First-principles data

CaGeTeSe in P2/m was studied in PBEsol, where its aggregate shear-wave velocity VS equals 2.532 km s⁻¹ and its ΘD (elastic) equals 280.7 K.
Within BEEF-vdW, orthorhombic BeCd3Te2Se2 in #35 is found to have an average volume per atom of 30 Å^3/atom.
tetragonal In2AsSb in #115 was studied in SCAN, where its average volume per atom equals 31 Å^3/atom.
Within revTPSS, ZrSc3Au4 in I4mm (remark: doubtful: it includes the strain energy of another functional's geometry) is found to have a heat of formation of -0.6 eV per atom.
antiperovskite Mn4N in Pm-3m (at 12 GPa) was studied in MACE-MPA-0 (machine-learned potential) (remark: without LO-TO splitting), where its top zone-centre optical mode equals 707 cm^-1.
cubic Na3Sb in #225 (+2.25% biaxial strain in the (001) plane) was studied in r2SCAN, where its average volume per atom equals 26 Å^3/atom. As measured, unstrained Na3Sb (P63/mmc) has a volume of 29.48 Å³/atom (diffraction).
Within HSE06, Cs2KRbPt2C4 in Cm (-3% biaxial strain in the (010) plane) is found to have a calculated Eg^dir of 1.618 eV, a strain energy of 27.33 meV atom⁻¹ and a half-trace of the in-plane stress tensor (compression negative) of -5.545 GPa.
tetragonal Cd4S2SeTe in #115 was studied in PET-MAD-S 1.6 (machine-learned potential), where its heat of formation equals -0.7 eV per atom.
tetragonal MgCdGe2P4 in #82 was studied in LDA, where its hole effective mass mh* harmonically averaged over directions equals 0.239 m0.
Within SOGGA11, rhombohedral CdHg4SeTe4 in #160 (+3% biaxial strain in the (11-20) plane) is found to have a strain energy of 6.061 meV atom⁻¹ and a half-trace of the in-plane stress tensor (compression negative) of 0.548 GPa.
Within SCAN+rVV10, tetragonal Rb3CdH5 in #140 (+2.4% biaxial strain in the (001) plane, other dimensions held) is found to have a calculated electronic band gap of 3.5 eV.
tetragonal Ga2AlNP2 in #119 (-1.2% biaxial strain in the (001) plane) was studied in SCAN0, where its calculated Eg^dir equals 2.288 eV.